According to PBE, a 2D form of S₂Zr has an ionization energy of 6.59 eV.
According to HSE06, HfSSe in Cm, monoclinic (remark: doubtful: it includes the strain energy of another functional's geometry) has a ΔE_mix vs. P-3m1 HfSe₂ and P-3m1 HfS₂ of 0.534 meV/atom.
According to PBEsol, CoPW(010) surface in Pnma, orthorhombic (d_slab = 3.8 Å) has a density of electronic states g(E) within roughly 0.2 eV on either side of the Fermi level of 1.069 states/eV per atom.
As measured, InP (P63mc) has a band gap of 1.42 eV (nanostructure, 300 K, photoluminescence). According to HSE06@PBE, wurtzite InP in P6₃mc, hexagonal has a theoretical largest energy gap near the Fermi level of 1.280 eV and a theoretical electronic gap between occupied and empty levels of 1.280 eV.